At the r2SCAN+D3(BJ) level, Nowotny–Juza LiZnP (uniaxial strain ε = -0.5% along [001]) shows a volume of 15.0 Å³ per atom. Experiment gives unstrained LiZnP (F-43m) a volume of 16.08 Å³/atom (diffraction).